Compound & Symmetry & System & Functional & Remark & Result & experiment \\
\hline
cubic magnesium scandium sulfide (MgSc₂S₄) & Fd3̄m, cubic & +3% biaxial strain parallel to (001) & PET-OMat-S (machine-learned potential) & - & energy relative to the unstrained structure 8.279 meV atom⁻¹; mean in-plane stress (negative in compression) 2.017 GPa & - \\
trigonal In₂GaAlAs₄ & P3m1, trigonal & - & r2SCAN+D3(BJ) & - & computed bandgap 0.18 eV & - \\
hexagonal SiGe & P6̄m2, hexagonal & +0.8% strain applied along the [112̄0] axis & DFT (PBE) & without LO-TO splitting & highest Γ-point phonon frequency 467 cm⁻¹ & Si0.5Ge0.5 (diamond-type random alloy, Fd-3m): highest zone-centre phonon = 490 cm⁻¹ (film, 300 K, Raman scattering) \\
trigonal Hg₂Zn₂Se₂TeS & P3m1, trigonal & - & DFT (PBEsol) & - & ΔHf -0.36 eV/atom & - \\
orthorhombic CoPtPdMn & Pmmm, orthorhombic & - & DFT (PBEsol) & not the ground state; doubtful: it includes the strain energy of another functional's geometry & ΔHf -0.08 eV/atom & - \\
PtNi2 & I4/mmm & on the lattice of PtCu2 & DFT-LDA & - & net spin moment 0.56 μ_B/atom & - \\
rhombohedral CaZnAsI & R3m, rhombohedral & - & DFT (PBE) & - & C11 76.74 GPa; C12 19.09 GPa; C13 0.05 GPa; C33 3.32 GPa; C44 0.05 GPa & - \\
orthorhombic GeSiSb₂Cl₂ & Pmm2, orthorhombic & keeping the GeSiBi₂Cl₂ lattice & DFT-LDA & - & DOS near EF (about ±0.2 eV) 0.350 states/eV per atom & - \\
tetragonal AlCu & P4/mmm, tetragonal & - & r2SCAN meta-GGA & - & lowest zone-center optical phonon frequency (negative if imaginary) 247.7 cm⁻¹ & - \\
trigonal CdZnTe₂ & P3m1, trigonal & -1.5% biaxial strain parallel to (0001) & bond-order (force field) & - & mean atomic volume 30.1 Å³/atom & - \\
BaPd5 & P6/mmm & on the lattice of CaPd5 & MACE-MPA-0 (machine-learned potential) & - & GH 48.27 GPa; modulus of elasticity (Hill average) 127.5 GPa; C11 172.7 GPa; C12 89.49 GPa; C13 83.29 GPa; C33 212.7 GPa & - \\
rhombohedral TiVSi & R3m, rhombohedral & at p = 6 GPa & PET-OMat-S (machine-learned potential) & - & mean atomic volume 15.1 Å³/atom & - \\
tetragonal Ti₂TaAl₃ & P4/mmm, tetragonal & - & SevenNet-l3i5 (machine-learned potential) & - & mean atomic volume 16.5 Å³/atom & - \\
monoclinic Ni₃Al₄ & C2/m, monoclinic & - & DFT-LDA & - & mean atomic volume 13.5 Å³/atom & - \\
trigonal Sn₂Ge₃C₇ & P3m1, trigonal & - & r2SCAN meta-GGA & - & DOS near EF (about ±0.4 eV) 0.114 states/eV per atom & - \\
orthorhombic VWO₅ & Amm2, orthorhombic & keeping the IrWO₅ lattice & DFT (PBEsol) & - & net spin moment 0.12 μ_B/atom & - \\
HfNbCN & R3m & -3% uniaxial strain along [1-100] & r2SCAN meta-GGA & - & mean lateral strain ε_lat 0.781 % & - \\
monoclinic CoNi₃Si₄ & Pm, monoclinic & +3% biaxial strain parallel to (010) & PET-OMAD-S (machine-learned potential) & - & mean atomic volume 11.8 Å³/atom & - \\
tetragonal Zr₃HfS₈ & P4̄m2, tetragonal & - & DFT (PBEsol) & - & mass density 4.920 g/cm³; average nearest-neighbour interatomic distance 2.531 Å; length of lattice vector a 4.357 Å; c lattice constant 12.60 Å; average nearest-neighbor distance at the 2-coordinate S site 2.531 Å & - \\
wurtzite cadmium selenide & P6₃mc, hexagonal & - & PBE+D3(BJ) & - & computed bandgap 0.76 eV & band gap = 1.8 eV (0 K) \\
cubic gadolinium oxide (Gd₂O₃) & Ia3̄, cubic & - & PBE0 & - & computed bandgap 5.67 eV & band gap = 5.3 eV (bixbyite) \\
cubic Pd₃Au & Pm3̄m, cubic & keeping the Ag₃Au lattice & DFT (PBE) & - & lowest zone-center optical phonon frequency (negative if imaginary) 87.22 cm⁻¹ & - \\
PtSSe & - & sheet, +2.4% biaxial strain in its plane & DFT-LDA & doubtful & VBM depth below vacuum 6.23 eV & - \\
orthorhombic sodium zinc orthosilicate (Na₂ZnSiO₄) & C222₁, orthorhombic & - & MACE-MPA-0 (machine-learned potential) & - & bulk modulus 69 GPa & - \\